Computed values

compound  space group  case  theory  remark  result  lab value
BaGaBi  P3m1, #156  -  HSE12s  -  computed bandgap energy 0.40 eV  -
β-diniobium carbide  P-31m, #162  -  GGA-PBEsol  -  N(E) within ~0.4 eV of E_F 0.493 states/eV per atom  -
TiNiGe  P-6m2, #187  cell parameters taken from TiIrGe  HSE  -  N(E) within ~0.2 eV of E_F 0.262 states/eV per atom; degree of spin polarisation around E_F -2.02 %  -
InGa3AsN3  Pm, #6  -  r²SCAN  -  E_f -0.29 eV atom⁻¹  -
InGaAl2O6  R-3, #148  -  DFT-LDA  doubtful  reciprocal of the direction-averaged inverse hole effective mass 1.916 m₀  -
LiScCuAl  F-43m, #216  -  MS2  -  E_f -0.36 eV atom⁻¹  -
Cu3Ni3Sn2  Fmmm, #69  (100) biaxial strain, ε = -1.5%  HSE  -  computed bandgap energy 0.00 eV  -
CaZnHf2O6  Imm2, #44  -  DFT-LDA  doubtful: it includes the strain energy of another functional's geometry  E_f -3.34 eV atom⁻¹  -
rhombohedral barium titanate  -  -  MACE-MPA-0 (machine-learned potential)  -  volume 13.5 Å³/atom  volume 12.84 Å³/atom (diffraction)
LiNbCu4  F-43m, #216  -  r²SCAN  -  volume 13.1 Å³/atom  -
ordered Mg0.4Zn0.6Se  I-4m2, #119  -  WC  -  bulk modulus K 63 GPa  -
Ba2ZnTe2F2  P-4m2, #115  +2.25% [001]/[100] shear strain  GGA-PBEsol  -  computed bandgap energy 1.51 eV  -
Zr8Pt2AgAu  I4/mmm, #139  (100) biaxial strain, ε = -2.4%  r²SCAN  -  computed bandgap energy 0.00 eV  -
wurtzite zinc sulfide  -  -1.5% strain applied along the [1-100] axis  r²SCAN  -  computed bandgap energy 2.75 eV  unstrained ZnS (2H, P63mc): band gap 3.91 eV (2 K, gap at Gamma)
ordered Cu5Sn0.5Ge0.5  C2/m, #12  at 3 GPa  HSE  -  computed bandgap energy 0.00 eV  -
CS14  R-3m, #166  at 3 GPa  BEEF-vdW  without LO-TO splitting  ω_max(Γ) 1521 1/cm  -